DFT results

PET-OMat-S (machine-learned potential) gives NiPdSi4 [R-3m, #166] (remark: doubtful: it relaxed to a cell whose proportions differ from the given one's by over 8%) a bulk modulus B of 132 GPa.
MACE-MPA-0 (machine-learned potential) predicts that CdZnSnO4 [Imma] has a bulk modulus B of 125 GPa.
SevenNet-l3i5 (machine-learned potential) predicts that Ru4SiGe3 [R3, #146] has a bulk modulus B of 143 GPa.
Measurements on Sn (I41/amd) find a bulk modulus of 58.2 GPa (cast). GFN1-xTB (tight binding) gives Sn [P63/mmc] a bulk modulus B of 58 GPa.
In the lab, BaSnO3 (Pm-3m) shows a bulk modulus of 145.87 GPa (cubic, ceramic, 298 K, about 95% dense, derived from measured E and G). rigid-ion Morse (force field) predicts that perovskite barium stannate has a bulk modulus B of 154 GPa.
BLYP gives vacancy-ordered double perovskite rubidium hexachlorozirconate a bulk modulus B of 11 GPa.
DFT (LDA) predicts that Al2NP [P3m1, #156] has a bulk modulus B of 119 GPa.
In the lab, GaAs (F-43m) shows a bulk modulus of 75.4 GPa (single crystal, 298 K, from single-crystal elastic constants). DFT-PBE gives zinc-blende GaAs [F-43m] a bulk modulus B of 61 GPa.
DFT (LDA) predicts that PbBa3O [Pm-3m, #221] (at the lattice parameters of Sr3PbO) has a bulk modulus B of 85 GPa.
PET-OMat-S (machine-learned potential) gives Al4NAs3 [Pmm2, #25] a bulk modulus B of 79 GPa.
PET-OMat-S (machine-learned potential) predicts that TiNiF6 [Fm-3m, #225] has a bulk modulus B of 89 GPa.
When CoFe (Pm-3m) is measured, the bulk modulus is 188 GPa (300 K). MEAM (force field) gives B2 CoFe [Pm-3m] a bulk modulus B of 215 GPa.
PET-OMAD-S+D3(BJ) (machine-learned potential) gives Al3Ga3As4Bi2 [Cm] a bulk modulus B of 60 GPa.
SevenNet-l3i5 (machine-learned potential) gives AgNi [R-3m, #166] a bulk modulus B of 133 GPa.
EAM (force field) predicts that CoAgCu2 [R-3m] has a bulk modulus B of 124 GPa.
Experimentally, Be (P63/mmc) has a bulk modulus of 115 GPa (hcp, powder, 300 K, X-ray diffraction under compression). PET-OMAD-S (machine-learned potential) gives Be (beryllium) [P6_3/mmc, #194] a bulk modulus B of 119 GPa.
DFT-PBE predicts that atokite (SnPd3) (remark: doubtful: differences from other cells or methods may come from unequal k-meshes, smearings or other settings) has a bulk modulus B of 145 GPa.
DFT-PBE gives In4As3P [P-43m, #215] a bulk modulus B of 51 GPa.
DFT-PBEsol gives SnAlSrH [P3m1, #156] a bulk modulus B of 44 GPa.
SevenNet-0+D3(BJ) (machine-learned potential) gives Ga4TeSe2S [P3m1] a bulk modulus B of 28 GPa.
MACE-MPA-0 (machine-learned potential) predicts that PbTiBa2O6 [P4mm, #99] has a bulk modulus B of 107 GPa.
PET-MAD-S 1.6 (machine-learned potential) gives B2 AlIr a bulk modulus B of 202 GPa.
Measurements on Mg (phase not stated) find a bulk modulus of 36.7 GPa (80 K). DFT-PBE gives face-centered cubic magnesium a bulk modulus B of 36 GPa.
Experimentally, Mo (Im-3m) has a bulk modulus of 261 GPa (293 K). DFT-r2SCAN predicts that Mo [Im-3m] has a bulk modulus B of 275 GPa.
PBE+D3 gives Ga2SeS [P-6m2, #187] a bulk modulus B of 36 GPa.
PET-OMAD-S (machine-learned potential) gives Al3Ta2C4 [P6_3/mmc, #194] a bulk modulus B of 214 GPa.
In the lab, unstrained CoAl (Pm-3m) shows a bulk modulus of 162 GPa. MACE-MPA-0 (machine-learned potential) predicts that CsCl-type cobalt aluminide (at the lattice parameters of CoFe) has a bulk modulus B of 182 GPa.
PET-OMat-S (machine-learned potential) gives InBNP [R3m, #160] a bulk modulus B of 122 GPa.
SevenNet-0 (machine-learned potential) gives Hf2Si2PI [P4mm, #99] (remark: doubtful: it relaxed to a cell whose proportions differ from the given one's by over 8%) a bulk modulus B of 59 GPa.
PET-OMAD-S (machine-learned potential) predicts that NbTiCSi [R3m, #160] has a bulk modulus B of 172 GPa.
SevenNet-0 (machine-learned potential) gives W3TaC2 [P6_3/mmc, #194] a bulk modulus B of 181 GPa.
PET-OMAD-S (machine-learned potential) predicts that NbSiC2 [P63mc] has a bulk modulus B of 192 GPa.